Computed values

Te2Se (P63mc), -1.5% uniaxial strain along [0001]; HSE06+D3; calculated E_gap: 0.79 eV
tetragonal TiRuNi₂Ge₂ (titanium ruthenium nickel germanide) (No. 99); PET-OMat-S (machine-learned potential); Voigt–Reuss–Hill shear modulus: 37.29 GPa; Hill-averaged Young's modulus: 104.4 GPa; elastic stiffness constant C11: 187.6 GPa; elastic stiffness constant C12: 173.4 GPa; elastic stiffness constant C13: 144.5 GPa; elastic stiffness constant C33: 276.4 GPa
tetragonal intermetallic TiW (No. 123); RPA@r2SCAN; energy difference ΔE with respect to the Fd3̄m ordered configuration: 162.2 meV per atom
orthorhombic Ba₄AgAuO₆ (barium silver gold oxide) (No. 63), under an applied pressure of 15 GPa; HSE06; calculated E_gap: 2.77 eV
monoclinic CaSnBr₄ (calcium tin bromide) (No. 12); rev-vdW-DF2; effective mass of electrons: 0.56 m₀
hexagonal PuIr₃B₂ (plutonium iridium boride) (No. 191), (0001) in-plane biaxial strain of +1.6%; GGA-PBEsol; average DOS within approximately ±0.2 eV of the Fermi level: 1.035 states/eV per atom; DOS spin polarization near EF: 89.44 %; highest spin magnetic moment among all atomic sites: 4.809 Bohr magnetons; total energy per atom referenced to zero strain: 9.274 meV per atom; mean in-plane normal stress in the tension-positive convention: 7.016 GPa
hexagonal intermetallic IrPb (No. 194); r2SCAN+rVV10; E_form: 0.19 eV atom⁻¹
Ni7SnAl4 (P-3m1); HSEsol; calculated E_gap: 0.00 eV
rhombohedral intermetallic Y₂Fe₃Al (No. 166); optPBE-vdW; E_form: -0.22 eV atom⁻¹
tetragonal HfSiO₄ (No. 141), uniaxially strained by +1% along [001]; AM05; harmonic mean of the directional hole effective masses: 2.256 m₀; total energy per atom referenced to zero strain: 1.224 meV per atom; uniaxial normal stress (compression negative): 3.827 GPa
rhombohedral intermetallic TiNb₂Ir₄Al (No. 166); PET-OMat-S (machine-learned potential); E_form: -0.56 eV atom⁻¹
cubic intermetallic Mo₁₅Co (No. 221); SevenNet-0 (machine-learned potential); min. optical phonon freq. at Γ (imag. as negative): -67.23 cm-1
Nb2W4Mo3 (P-3m1); SevenNet-0 (machine-learned potential); E_form: -0.14 eV atom⁻¹
triclinic C₆H₁₆Al₂Cl₄N₂ (No. 2), uniaxially strained by +0.5% along [010]; rVV10; volume: 11.1 Å3/atom
KMnBiCl6 (P312), spins alternating (0001) planes; HSE06; net magnetic moment μ: 0.00 μB/atom
trigonal ZrP₂O₆H₂ (No. 164), (0001) in-plane biaxial strain of -1.6%; HSE06+D3; strain perpendicular to the (0001) plane: 2.553 %
cubic intermetallic PdPt₃In₄ (No. 229), uniaxially strained by -0.75% along [110]; GGA-PBEsol; calculated E_gap: 0.00 eV
rhombohedral Sr₂La₂NiW₂O₁₂ (No. 166), under an applied pressure of 10 GPa; GGA-PBEsol; net magnetic moment μ: 0.11 μB/atom; vs measured: Sr2La2NiW2O12 (R-3) at ambient pressure: saturation moment per atom = 0.1016 μB (powder, 2 K, SQUID saturation magnetization)
orthorhombic Pb₃O₄ (lead oxide) (No. 55), uniaxially strained by +0.5% along [100]; GGA-PBEsol; volume: 16.7 Å3/atom; vs measured: unstrained Pb3O4 (P42/mbc): volume = 18.20 Å³/atom (293 K, diffraction)
rhombohedral SnSi₈C (No. 160); PET-OMat-S (machine-learned potential); volume: 19.6 Å3/atom
trigonal Ru₅Ni₂Ge₄ (ruthenium nickel germanide) (No. 156); GGA-PBEsol; E_form: -0.10 eV atom⁻¹
orthorhombic intermetallic Hf₂Ir₃Ni₃ (No. 47); MACE-MPA-0 (machine-learned potential); incompressibility: 221 GPa
orthorhombic intermetallic AgCu₂ (No. 63); GGA-PBEsol; θD from the mean sound velocity: 259.5 K
rhombohedral intermetallic Pt₃Ni₄ (No. 146); r2SCAN+rVV10; net magnetic moment μ: 0.63 μB/atom